First-principles data

(11-20) GaBNP surface in P3m1, 6.4 Å film by DFT-LDA → IP 5.59 eV
Cu6MnWSe8 (copper manganese tungsten selenide) in P-4m2, Va_Se⁰ (next to 3 Cu and 1 Mn), 32-atom cell, from the pure elements by r2SCAN+rVV10 (remark: doubtful: it includes the strain energy of another functional's geometry) → formation energy E_f 2.08 eV
Sn4PtS10 (tin platinum sulfide) in C2/m, freestanding sheet, 2 layers by DFT-LDA → directionally averaged hole effective mass (harmonic mean) 0.565 m0
wadsleyite-type zinc orthosilicate, Ni_Si, 1 in 4 by GGA-PBEsol (remark: doubtful: the moment doesn't fit the electron count, so bands are partly filled on this k-mesh) → net magnetic moment of the simulation cell (spin only) 3.541 Bohr magnetons, largest atomic spin magnetic moment 1.771 Bohr magnetons
Y2Cu3GaGe4 in P-4m2 by HSE → density of states N(E) averaged over approximately E_F ± 0.4 eV 0.152 states/eV per atom
CdCu2SiS4 in I-42m by HISS → computed lowest direct band-gap energy E_dir 2.875 eV, directionally averaged hole effective mass (harmonic mean) 0.612 m0; vs measured: CdCu2SiS4 (orthorhombic, Pmn21): band gap 2.45 eV
Pd4Au3In2 in C2/m, (100) surface, 8.3 Å film by GGA-PBEsol → surface formation energy 1.43 J/m^2
Au-Cu-In compound AuCu4In in F-43m, Ag_In, 1 in 4 by PET-OMat-S (machine-learned potential) → substitution energy E_sub 0.29 eV
ZnMgSiO4 in Cm by r²SCAN → average distance between Si and its 4 nearest neighbours 1.653 Å
Ag2TlAlS4 (silver thallium aluminum sulfide) in I-4 by r²SCAN → lattice parameter along the a axis 5.831 Å, cell parameter along the c axis 10.98 Å
(110) Pb2SeTe surface in P2/m, 7.7 Å film by EV93 → computed band gap 1.04 eV; vs measured: bulk PbSe0.5Te0.5 (alloy, Fm-3m): band gap 0.3 eV (300 K, optical gap)
rock salt ytterbium monophosphide, Va_P⁰, 32-atom cell, P-rich by PET-OMat-S (machine-learned potential) → formation energy E_f 2.58 eV
NbRb2O3F, (100) slab, about 10 Å thick, with Cs for the outermost Rb by optB88-vdW → IP 3.83 eV
Zr-Mo-Rh compound Zr5MoRh4 in P4/mmm by PET-OMAD-S (machine-learned potential) → lowest optical-branch frequency at the BZ center (negative for an imaginary mode) 42.76 cm-1
Y-Lu-Ru-Ni compound Y3Lu3Ru4Ni2 in I4/mmm by HISS → density of states N(E) averaged over approximately E_F ± 0.4 eV 0.358 states/eV per atom, mixing energy relative to Y3Ru2Ni and Lu3Ru2Ni in the P4/mmm structure 3.952 meV/atom
Mg3BN3 (magnesium boronitride) in P6_3/mmc, Ta_Mg (3-fold site), 1 in 24 by HSE (remark: doubtful: the moment doesn't fit the electron count, so bands are partly filled on this k-mesh) → computed widest band gap in the vicinity of the Fermi level 1.902 eV, computed highest occupied to lowest unoccupied eigenvalue gap 0.000 eV, net magnetic moment of the simulation cell (spin only) 2 Bohr magnetons, largest atomic spin magnetic moment 0.735 Bohr magnetons
Pd-Ag-Ga compound Pd6AgGa2 in Fmmm by r²SCAN → θ_D from the mean sound velocity 276.6 K
NbS (niobium(II) sulfide) in P-3m1, O_S, 1 in 18 by HSE → density of states N(E) averaged over approximately E_F ± 0.4 eV 0.485 states/eV per atom
Au5Ag4Ge (gold silver germanide) in P4/mmm, (110) slab, 8.2 Å film by GGA-PBEsol → surface formation energy 1.09 J/m^2
ScIn2AlN4 (scandium indium aluminum nitride) in R3m, Hg_Al, 1 in 4 by r²SCAN → net magnetic moment of the simulation cell (spin only) 1 Bohr magnetons, largest atomic spin magnetic moment 0.179 Bohr magnetons
Ba-Pd-In-Al compound BaPd2InAl in P4/nmm, (100) slab, 4.6 Å film by WC (remark: doubtful) → density of states N(E) averaged over approximately E_F ± 0.2 eV 0.489 states/eV per atom
(100) NbSiC2 surface in Pmn2_1, 7.9 Å film by HSE → work function φ 4.16 eV
Mo2Zr2SiGe in P2_1/m by GGA-PBEsol → longitudinal wave velocity of the polycrystalline aggregate 6.412 km/s, v_t (polycrystal) 3.592 km/s, θ_D from the mean sound velocity 464.9 K
Hf-Ni-Cu-Al compound Hf2NiCu3Al2 in P3m1, (11-20) slab, 6.2 Å film by r2SCAN+rVV10 → density of states N(E) averaged over approximately E_F ± 0.2 eV 0.649 states/eV per atom